First-principles data

tetragonal Mg2ZnN2 (space group I4/mmm), under 8 GPa / PBEsol / mean atomic volume 11 A^3/atom
TiGe (space group Pnma) / HSE06 / mean atomic volume 16 A^3/atom
KLiNb2O6 (space group R3) / r2SCAN / mean atomic volume 13 A^3/atom
orthorhombic MgY3N (space group Pmmm) / HSE06 / mean atomic volume 24 A^3/atom
Mg3ZnO4 (space group P4/mmm), -1.5% uniaxial strain along [100] / PBEsol / mean atomic volume 9 A^3/atom
orthorhombic Sr2HfS4 (space group Pbam), [010] axis strained uniaxially by -0.5% / r2SCAN / mean atomic volume 25 A^3/atom
trigonal LuZrSbO6 (space group P312) / PBEsol / mean atomic volume 13 A^3/atom
monoclinic YAgO2 (space group P2/m) / r2SCAN / mean atomic volume 15 A^3/atom
monoclinic Mg4BiAsN6 (space group Cm) / PBEsol / mean atomic volume 13 A^3/atom
tetragonal ZrIrRhIn (space group I-4m2) / r2SCAN-L / mean atomic volume 17 A^3/atom
tetragonal Ba4AsBiO (space group I4mm) / HSE06 / mean atomic volume 36 A^3/atom
trigonal germanium monotelluride (space group P3m1) / optB86b-vdW / mean atomic volume 30 A^3/atom; vs measured: GeTe (Fm-3m): volume 27.27 Å³/atom (diffraction)
4H-tin(IV) sulfide (space group P63mc) / r2SCAN+D3(BJ) / mean atomic volume 23 A^3/atom
cubic CsNa2As (space group Fm-3m) / SCAN / mean atomic volume 29 A^3/atom
orthorhombic FeMn3B2 (space group Fmm2), (001) biaxial strain, ε = -1% / r2SCAN / mean atomic volume 8 A^3/atom
CuNiGe3O8 (space group Cm) / r2SCAN / mean atomic volume 10 A^3/atom
orthorhombic Pt2CuAl (space group Cmmm) / SCAN / mean atomic volume 13 A^3/atom
trigonal V2TiSiC4 (space group P3m1) / MS-PBEl / mean atomic volume 12 A^3/atom
Mg3ZnSe2Te2 (space group R3m) / HSE06 / mean atomic volume 29 A^3/atom
orthorhombic CsRbLi2Zn2O4 (space group C222), [001] axis strained uniaxially by +2% / r2SCAN / mean atomic volume 15 A^3/atom
orthorhombic B3As2N (space group Cmc21) / r2SCAN / mean atomic volume 11 A^3/atom
tetragonal Ti2NbSi2 (space group P4/mbm), [110] axis strained uniaxially by +3% / PET-OMat-S (machine-learned potential) / mean atomic volume 16 A^3/atom
Rb2NbCl6 (space group Fm-3m) / PBEsol / mean atomic volume 27 A^3/atom
tetragonal CuAlSnSe4 (space group I-4), (001) biaxial strain, ε = -1% / PBEsol / mean atomic volume 24 A^3/atom